Computed values

compound	symmetry	case	method	result	observed
Mg2SiO4	No. 164	-	DFT-HSE06	calculated minimum direct band gap 6.595 eV	Mg2SiO4 (forsterite, Pnma): band gap = 8.8 eV
SnTiO3	No. 38	at the lattice parameters of GeTiO3	DFT-HSE06	calculated minimum direct band gap 2.811 eV	-
CH6BF4N3	No. 160	external pressure of 2 GPa	HSE06+D3	calculated minimum direct band gap 7.444 eV; directional harmonic mean hole mass ⟨1/mh*⟩⁻¹ 3.146 mₑ	CH6BF4N3 (R3m) at ambient pressure: optical gap = 6.42 eV (UV transmission cut-off edge)
C6Br4O6Ru2	No. 12	shear strain of +2.4% between the [100] and [010] directions	r2SCAN0+SOC	calculated minimum direct band gap 4.497 eV	-
CaC2	No. 139	external pressure of 2 GPa	GW (G₀W₀@PBE)	calculated minimum direct band gap 4.029 eV	-
Ga5Al3P5As3	Pm	-	DFT-HSE06	calculated minimum direct band gap 1.204 eV	-
SrAl2ZrO6	No. 155	-	GW (G₀W₀@r2SCAN)	calculated minimum direct band gap 5.434 eV	-
SbP3Se6	No. 11	-	rev-vdW-DF2	calculated minimum direct band gap 0.403 eV	-